| Crystal | Symmetry | Case | Functional | Remark | ω_max(Γ) [cm^-1] | expt. |
|---|---|---|---|---|---|---|
| ordered ZrW0.5Mo1.5 | R-3m | - | DFT (PBEsol) | without LO-TO splitting | 324 | - |
| PdSeO3 | P21/m | under biaxial strain of -2.4% in the (001) plane | r2SCAN+rVV10 | without LO-TO splitting | 773 | - |
| KNa2P | Pmmn | under biaxial strain of -0.75% in the (001) plane | PET-OMAD-S (machine-learned potential) | without LO-TO splitting | 236 | - |
| SnGe7Si4 | P1 | under biaxial strain of -0.8% in the (001) plane | DFT (r2SCAN) | without LO-TO splitting | 473 | - |
| 1T-NbSe2 | - | shear strain of +1.8% between the [11-20] and [0001] directions | r2SCAN+D3(BJ) | without LO-TO splitting | 311 | - |
| L10 AuCu | - | [110] axis strained uniaxially by -1% | hybrid DFT (HSE06) | without LO-TO splitting | 187 | - |
| AgInGe2O6 | R3 | - | DFT (PBEsol) | without LO-TO splitting | 682 | - |
| GaAs | P42/mnm | - | DFT (r2SCAN) | without LO-TO splitting | 282 | GaAs (F-43m): highest zone-centre phonon 268.2 cm⁻¹ (far-infrared ellipsometry) |
| Ba2LaTaO6 | R-3 | under biaxial strain of -2.4% in the (10-10) plane | DFT (r2SCAN) | without LO-TO splitting | 798 | - |
| ordered Hg0.2Zn0.8Te | R3m | [1-100] axis strained uniaxially by +1.5% | DFT (PBEsol) | without LO-TO splitting | 194 | - |
| Rb2PdAsP | P21/m | under biaxial strain of -2.4% in the (001) plane | DFT (PBEsol) | without LO-TO splitting | 401 | - |
| pyroxene-type BiGaO3 | - | - | DFT (PBEsol) | without LO-TO splitting | 704 | - |
| CaGa2As2O7 | R32 | - | DFT-LDA | without LO-TO splitting | 924 | - |
| PtAg3 | Pm-3m | uniaxially strained by +2% along [001], zero transverse strain | DFT (r2SCAN) | without LO-TO splitting | 169 | - |
| ScZn3InO6 | R3m | - | DFT (PBEsol) | without LO-TO splitting | 727 | - |
| CoNi2Ga | P4/mmm | [001] axis strained uniaxially by -2% | MACE-MPA-0 (machine-learned potential) | without LO-TO splitting | 249 | - |
| AuLiCuPSe4 | I-4 | [001] axis strained uniaxially by +1% | DFT (r2SCAN) | without LO-TO splitting | 384 | - |
| Fe2GaGe | Fm-3m | - | DFT (PBEsol) | without LO-TO splitting | 251 | - |
| NiAg3 | Pm-3m | - | HSE12s | without LO-TO splitting | 182 | - |
| ScZr4Mg | Cmmm | - | DFT (r2SCAN) | without LO-TO splitting | 257 | - |
| NbTe | P63/mmc | - | hybrid DFT (HSE06) | without LO-TO splitting | 206 | - |
| SnTiTe4 | P2/m | pressurized to 1.5 GPa | rVV10 | without LO-TO splitting | 232 | - |
| Fe2CrCSn | P4/mmm | +3% uniaxial strain along [001], other dimensions held | hybrid DFT (HSE06) | doubtful; without LO-TO splitting | 590 | - |
| InAl4PSb4 | R3m | at the lattice parameters of GaAl4PSb4 | DFT (PBEsol) | without LO-TO splitting | 430 | - |
| Mg2Cd4TeSSe4 | C2/m | (001) plane strained biaxially by -2.25%, remaining dimensions unchanged | DFT (PBEsol) | without LO-TO splitting | 262 | - |
| MgZn2Te3 | Imm2 | - | hybrid DFT (HSE06) | without LO-TO splitting | 261 | - |
| CaAuCu | Imm2 | - | HSE03 | without LO-TO splitting | 200 | - |
| MoPt2 | Immm | uniaxially strained by -3% along [010], zero transverse strain | hybrid DFT (HSE06) | without LO-TO splitting | 205 | - |
| ordered SnSe0.5S0.5 | I41/amd | - | DFT (PBEsol) | without LO-TO splitting | 168 | - |
| Sr3Sc2Cu2O5Te2 | I4/mmm | - | DFT (PBEsol) | without LO-TO splitting | 743 | - |
| SrPtO3 | Imma | under biaxial strain of +2% in the (100) plane | DFT (r2SCAN) | without LO-TO splitting | 624 | - |
| Pb2CdSnTe4 | P4mm | under biaxial strain of -1.6% in the (110) plane | DFT (r2SCAN) | without LO-TO splitting | 127 | - |